When monoclinic Ge2Bi2Se5 (Cm) is calculated with PET-MAD-S 1.6 (machine-learned potential), the volume is 28 Å³/atom. We ran PET-OMAD-S (machine-learned potential) on orthorhombic B3N2P (Imm2) (-1.6% [100] uniaxial strain) and found that its volume is 8 Å³/atom. When trigonal Ga5AlAs6 (P3m1) is calculated with rSCAN, the volume is 23 Å³/atom. We ran PET-OMat-S (machine-learned potential) on tetragonal Nb2Se5 (I4/mmm) (under 7.5 GPa pressure) and found that its volume is 25 Å³/atom. When orthorhombic Na4Au3 (Cmmm) ((001) biaxial strain, ε = +1%) is calculated with MACE-MPA-0 (machine-learned potential), the volume is 22 Å³/atom. When Ba3ZrTi2O9 (P4/mmm) (-3% biaxial strain in the (100) plane) is calculated with PBEsol, the volume is 13 Å³/atom. We ran GFN1-xTB (tight binding) on hexagonal ordered NbS0.5Se1.5 (P-6m2) ((0001) biaxial strain, ε = +1%) and found that its volume is 17 Å³/atom. We ran PBEsol on tetragonal MoAl2 (I4/mmm) and found that its volume is 15 Å³/atom. We ran PET-MAD-S 1.6 (machine-learned potential) on trigonal HgSiN2 (P3m1) (under 7.5 GPa pressure) and found that its volume is 12 Å³/atom. When tetragonal BaPbSn2O6 (P4/mmm) (under 15 GPa pressure) is calculated with PBEsol, the volume is 13 Å³/atom. We ran PBE+U on orthorhombic Rb2EuTa2O7 (Cmcm) and found that its volume is 16 Å³/atom. We ran r2SCAN on tetragonal La2YAl3O9 (P4/mmm) and found that its volume is 11 Å³/atom. We ran PET-MAD-S 1.6 (machine-learned potential) on CsCl-type RuSi (under 6 GPa pressure) and found that its volume is 12 Å³/atom. In the lab, unstrained SnS (Pnma) shows a volume of 24.31 Å³/atom (diffraction). We ran LDA on herzenbergite (SnS) ((100) biaxial strain, ε = -2.4%) and found that its volume is 22 Å³/atom. Experimentally, unstrained Na2O (Fm-3m) has a volume of 14.25 Å³/atom (diffraction). When Na2O (Fm-3m) (+2.4% uniaxial strain along [111]) is calculated with PET-OMat-S+D3(BJ) (machine-learned potential), the volume is 14 Å³/atom. We ran MACE-MPA-0 (machine-learned potential) on orthorhombic AlSi2S6 (C222) (remark: doubtful: it relaxed to a cell whose proportions differ from the given one's by over 8%) and found that its volume is 29 Å³/atom.